## CuIr$_5$Hf$_2$ (space group #123)
PBE results
enthalpy of formation: -0.7 eV per atom

## Ba2(O2)F2 (space group I4/mmm)
r2SCAN results
enthalpy of formation: -2.9 eV per atom

## PdF3 (space group P-31c)
r2SCAN results
enthalpy of formation: -1.5 eV per atom
measured: PdF3 (R-3): formation enthalpy -482 kJ/mol, or -1.25 eV/atom

## PaScBa$_2$O$_6$ (space group #225)
r2SCAN results
enthalpy of formation: -3.7 eV per atom

## BiNa$_2$Sb (space group #123)
r²SCAN+rVV10 results
enthalpy of formation: -0.4 eV per atom

## fluorite-type nickel disilicide
r2SCAN results
enthalpy of formation: -0.4 eV per atom
measured: formation enthalpy -94.2 kJ/mol, or -0.325 eV/atom (298 K)

## sodium orthoplumbate (space group #2)
r2SCAN results
enthalpy of formation: -1.4 eV per atom

## LuSeO$_3$F (space group #11)
r2SCAN results
enthalpy of formation: -2.5 eV per atom

## Ti$_3$Se$_4$ (space group #176)
r2SCAN results
enthalpy of formation: -1.4 eV per atom

## C$_4$S$_4$F$_6$ (space group #2)
r²SCAN+D4 results
enthalpy of formation: -0.8 eV per atom

## Ru$_4$SrO$_8$ (space group #87)
r2SCAN results
enthalpy of formation: -1.4 eV per atom

## Co$_3$Li$_2$TeO$_8$ (space group #12)
r²SCAN+U results
enthalpy of formation: -1.5 eV per atom

## Mn$_2$NiS$_3$ (space group #193)
r2SCAN results
enthalpy of formation: -0.8 eV per atom

## Pt$_2$NiCo$_5$ (space group #38)
r2SCAN results
enthalpy of formation: -0.1 eV per atom

## manganese(II) carbodiimide (space group #194)
r2SCAN results
enthalpy of formation: -0.3 eV per atom

## Bi$_2$K$_3$ (space group #15)
r²SCAN+rVV10 results
enthalpy of formation: -0.5 eV per atom

## Sc$_2$KCsI$_6$ (space group #174)
r²SCAN+rVV10 results
enthalpy of formation: -1.5 eV per atom

## KSiF$_5$ (space group #194)
PBE results
enthalpy of formation: -3.1 eV per atom

## CrTaP (space group #62)
r2SCAN results
enthalpy of formation: -0.7 eV per atom

## V$_3$Mn$_3$O$_8$ (space group #12)
r2SCAN results
enthalpy of formation: -2.4 eV per atom

## ferrous oxide (space group #62)
r²SCAN+U results
enthalpy of formation: -1.4 eV per atom
measured: FeO (wüstite, Fm-3m): formation enthalpy -272 kJ/mol (298.15 K, actual composition about Fe0.95O)

## ZnCa$_2$F$_6$ (space group #68)
r2SCAN results
enthalpy of formation: -3.7 eV per atom

## AsCl$_2$F (space group #19)
r²SCAN+rVV10 results
enthalpy of formation: -1.3 eV per atom

## OsCs$_2$O$_2$Cl$_4$ (space group #12)
PBE results
enthalpy of formation: -1.4 eV per atom